When Sb1 Sc2 Se1 (R-3m) (under biaxial strain of -3.6% in the (11-20) plane) is calculated with LDA, the mean density of states in a window of roughly ±0.2 eV centred on E_F is 0.490 states/eV per atom and the Fermi velocity averaged over the Fermi surface is 4.856 10⁵ m/s.
We ran RPA@r2SCAN on Pd2 Sb1 Sc1 (Fm-3m) and found that its ΔE_f is -0.9 eV atom⁻¹.
We ran DD-PBE0 on orthorhombic lead zirconate (under biaxial strain of +1% in the (001) plane) and found that its calculated smallest direct gap is 4.083 eV.
We ran r2SCAN on Cd1 S5 Se1 Zn5 (P3m1) and found that its calculated smallest direct gap is 1.832 eV.
When Hg (R-3m) is measured, the volume is 23.35 Å³/atom (diffraction). When α-mercury (R-3m) is calculated with HSE03, the atomic volume is 28 Å³ per atom.
We ran HSE06 on Cu1 Ni3 (Pmm2) and found that its magnetic moment per atom is 0.5 μB per atom.
When Hf2 O7 Ti2 (C2/m) is calculated with r2SCAN, the magnetic moment per atom is 0.2 μB per atom.
We ran MACE-MPA-0 (machine-learned potential) on Mo5 Ta1 Ti2 (P4/mmm) and found that its K_0 is 211 GPa.
We ran r2SCAN on N1 Ti2 Tl1 (R3m) and found that its atomic volume is 15 Å³ per atom.
When ordered W0.5Mo0.5O3 (R3m) (under biaxial strain of -1.5% in the (0001) plane) is calculated with PBEsol, the atomic volume is 14 Å³ per atom.
When PdCu2Sn4 (C2/m) is calculated with r2SCAN, the crystal density is 8.408 g/cm³, the mean distance to the closest neighbouring atom is 2.679 Å, the length of lattice vector a is 12.68 Å, the unit-cell edge length b is 4.228 Å, the c-axis lattice parameter is 5.421 Å and the cell angle beta (conventional cell) is 105.7 deg.
In experiments on Cu2 Sn1 Te3 (phase not stated), the formation enthalpy is -118.7 kJ/mol (298 K, EMF). We ran PET-OMat-S (machine-learned potential) on Cu2 Sn1 Te3 (Imm2) and found that its ΔE_f is -0.1 eV atom⁻¹.
We ran PBEsol on YBiO4 (I41/amd) (-2.4% biaxial strain in the (001) plane, other dimensions held) and found that its harmonic mean of the directional hole effective masses is 0.651 m_0, its elastic strain energy is 15.09 meV atom⁻¹ and its average in-plane stress (tensile positive) is -6.526 GPa.
We ran HSE06 on Al1 K1 S1 Se1 (P1) and found that its calculated band gap E_g is 4.1 eV.
In the lab, Co2N (Pnnm) shows a volume of 9.52 Å³/atom (diffraction). We ran BLYP on dicobalt nitride (P42/mnm) and found that its atomic volume is 10 Å³ per atom.
We ran PBEsol on Ga2 Mg6 Zn1 (P-62m) (remark: without LO-TO splitting) and found that its ω_max(Γ) is 251 cm-1.
When Co1 Cr1 Mn2 (Fm-3m) (under biaxial strain of +2.4% in the (110) plane) is calculated with PBEsol+DMFT, the largest lasting magnetic moment of any d shell in the paramagnetic regime is 1.854 μ_B, the max. instantaneous d moment is 2.655 μ_B and the m*/m_band is 3.338.
When K1 O6 Pb2 Sc1 (P4/mmm) (at p = 6 GPa) is calculated with rSCAN, the mean density of states in a window of roughly ±0.2 eV centred on E_F is 0.105 states/eV per atom.
When Ca2Sb3AsP2 (P1) (on the lattice of Ba2Sb3AsP2) is calculated with HSE06, the calculated band gap E_g is 0.7 eV.
We ran LDA+U on plutonium trichloride (P63/m) (remark: doubtful) and found that its mean density of states in a window of roughly ±0.2 eV centred on E_F is 1.096 states/eV per atom and its spin polarisation near the Fermi level is 100 %.
We ran CHGNet 0.3.0 (machine-learned potential) on Ge2 Pt2 Y1 (P4/nmm) (at p = 3 GPa) (remark: without LO-TO splitting) and found that its ω_max(Γ) is 215 cm-1.
When La4Pb2O (I4/mmm) (-3.6% uniaxial strain along [100]) is calculated with vdW-DF-cx, the mean density of states in a window of roughly ±0.2 eV centred on E_F is 1.135 states/eV per atom.
In the lab, unstrained Cr5B3 (I4/mcm) shows a band gap of 0 eV (metallic, no gap). When Cr5B3 (I4/mcm) (-1.5% biaxial strain in the (001) plane) is calculated with HISS, the calculated band gap E_g is 0.0 eV.
When Ba1 Bi1 F1 Se2 (P4/nmm) is calculated with MS2, the harmonic mean of the directional hole effective masses is 0.222 m_0 and the median optical transition energy is 1.870 eV.